Calculated properties

At the r2SCAN+rVV10 level, PbCsSeF (space group R-3m) shows an ab-plane hole mass of 0.62 m_0 and a m_h* (∥ c) of 28 m_0.
At the DFT (r2SCAN) level, PdRb₂C₂ (space group P-3m1) shows a dE_g/dP of 42.0 meV/GPa, a calculated slope of E_g versus the natural logarithm of volume of -1.10 eV, a calculated derivative of the smallest direct gap with respect to ln V of -1.10 eV and a bulk modulus (K) of 26.2 GPa.
As measured, V2CaO4 (Pnma) has a volume of 10.54 Å³/atom (diffraction). According to r2SCAN+U, V₂CaO₄ (space group P1) has an average volume per atom of 12.1 Å3/atom.
According to r2SCAN+rVV10, C₂H₈NO₅P (space group P2₁/c) has a ΔH_f of -1.01 eV per atom.
At the DFT (r2SCAN) level, In₆PtCa₂ (space group P-3m1) shows an electric field gradient (EFG) V_zz at calcium nuclei of 1.18 ×10²¹ V/m², an asymmetry parameter η of the Ca EFG tensor of 0.00, an unsigned quadrupole coupling constant (QCC) of Ca of 1.16 MHz, a highest nuclear quadrupole resonance frequency of calcium of 0.249 MHz, an electric field gradient (EFG) V_zz at indium nuclei of -6.11 ×10²¹ V/m² and an asymmetry parameter η of the In EFG tensor of 0.36.
According to r2SCAN+rVV10, AsTe (space group P-1) has a B_0 of 18 GPa.
According to DFT (r2SCAN), Pd₆Ca₂GeB (space group R-3m) has a N_3d(E_F) of Ca in states/(eV·Ca atom) of 0.20, a N_4d(E_F) of Pd in states/(eV·Pd atom) of 0.18, a N_4s(E_F) of Ge in states/(eV·Ge atom) of 0.018, a N_4p(E_F) of Ge in states/(eV·Ge atom) of 0.61 and a N_2p(E_F) of B in states/(eV·B atom) of 0.54.
At the DFT (r2SCAN) level, Zn₃PdHf₂ (space group Fmmm) shows a ρλ along the worst axis of 21.9 ×10⁻¹⁶ Ω m².
At the hybrid DFT (HSE06) level, MnZnSr₂O₂S₂ (space group P3m1) shows a calculated direct band gap of 3.30 eV.
At the DFT (r2SCAN) level, RhNi₂V (space group Pmmn) shows a reflectance at 450 nm of 72 %, a reflectance at 550 nm of 70 %, a reflectance at 633 nm of 68 % and a reflectance at 650 nm of 67 %.
At the r2SCAN+U level, RuFeSr₂O₆ (space group Fm-3m) shows a calculated energy band gap of 1.09 eV.
According to DFT (r2SCAN), GaMn₃Nb₂ (space group C2) has a magnetic moment per atom of 0.00 μB per atom.